Task: estimate the DFT (r2SCAN) result for PdMgNaH6 [F-43m].
Answer: total magnetic moment per atom 0.00 μB per atom

Q: What does DFT (r2SCAN) give for NaMg(CN2)(N3) [P21/m]?
A: The E_f is -0.43 eV atom⁻¹.

Task: estimate the DFT (r2SCAN) result for MgLiNaSi [F-43m].
Answer: theoretical density 1.89 g/cm3, energy above the convex hull of competing phases 45 meV/atom and cohesive energy (E_coh) 2.40 eV atom⁻¹

Task: estimate the DFT (PBE) result for CrAsTe [Pca21].
Answer: E_f -0.14 eV atom⁻¹

Q: What does hybrid DFT (HSE06) give for Li3SbO4 [Cmmm]?
A: The calculated direct gap E_g^dir is 4.27 eV.

Q: What does DFT (r2SCAN) give for Pa2Th3Sr2O13 [R-3m]?
A: The total magnetic moment per atom is 0.00 μB per atom.

Q: What does r²SCAN+rVV10 give for BaHgSe2 [Pbcm]?
A: The E_f is -1.31 eV atom⁻¹.

Task: estimate the G₀W₀@r²SCAN result for BaN2H4 [I4mm].
Answer: calculated difference between the direct and fundamental G0W0 band gaps without excitonic effects 0.70 eV

Task: estimate the hybrid DFT (HSE06) result for CrCuS2 [R3m].
Answer: calculated band gap 1.54 eV
Experiment gives CrCuS2 (R3m) a band gap of 0.83 eV (nanostructure, UV-vis-NIR absorption).

Q: What does DFT (r2SCAN) give for PuCa2F7 [Immm]?
A: The total magnetic moment per atom is 0.00 μB per atom.

Task: estimate the DFT (r2SCAN) result for Cs2Ag2La2BrCl9 [C2].
Answer: average volume per atom 29.2 Å³/atom

Task: estimate the PBEsol+DMFT at 600 K with a fixed double counting result for AlFe3Zr2 [R-3m] (double counting: fixed, kelvin: 600).
Answer: relative DMFT spectral weight of the magnetic ions at the poorer gap edge (taken as 0 for no gap or a gap set by a wide band) 0.0 %

Task: estimate the DFT (PBE) result for Be7B2C3 [R3m].
Answer: total magnetic moment per atom 0.00 μB per atom

Q: What does DFT (r2SCAN) give for TiFeCoSi [F-43m]?
A: The maximum local magnetic moment is 1.18 μB, the magnetisation μ_0M is 0.00 T, the modulus of the electron spin polarization P(E_F) is 0.0 % and the energy of the lowest non-ferromagnetic order relative to the ferromagnetic state is -32 meV per magnetic atom.
In experiments on TiFeCoSi (F-43m), the saturation moment per atom is 0.3108 μB (magnetometry).

Task: estimate the PBEsol+U+V result for WMnCl5 [P-6] (element: W).
Answer: mean linear-response U 3.03 eV, linear-response inter-site V averaged over the ligands 0.13 eV and d character of the VBM (PBEsol+U+V) 63 %

Q: What does DFT (r2SCAN) give for Ag2Rb6OS [Fm-3m]?
A: The E_f is -0.57 eV atom⁻¹.